Benchmark for 15R-ZnS (R3m)

Volume: measured: 19.85 Å³/atom (15-layer polytype, diffraction) | calculated: r2SCAN+D3(BJ) 19.27 Å³/atom; SevenNet-0 (machine-learned potential) 20.25 Å³/atom; PBE+D3(BJ) 19.57 Å³/atom; r2SCAN 19.57 Å³/atom; PBE+D3 19.87 Å³/atom; r2SCAN+rVV10 19.35 Å³/atom; PBEsol 19.22 Å³/atom; HSE06 19.98 Å³/atom; PET-OMat-S (machine-learned potential) 20.22 Å³/atom; r2SCANh 19.59 Å³/atom; HSE06+D3 19.24 Å³/atom; rVV10 20.34 Å³/atom; LDA 18.71 Å³/atom; PBE 20.19 Å³/atom
Lattice constant a: measured: 3.82 Å (15R, hexagonal axes); 3.822 Å (15R, hexagonal axes); 3.83 Å (15-layer polytype, single crystal, single-crystal X-ray diffraction) | calculated: r2SCAN 3.808 Å; PBE 3.849 Å; HSE06 3.835 Å; PBEsol 3.787 Å
Lattice constant c: measured: 46.8 Å (15R, hexagonal axes); 46.84 Å (15R) | calculated: r2SCAN 46.74 Å; HSE06 47.02 Å; PBEsol 46.47 Å; PBE 47.22 Å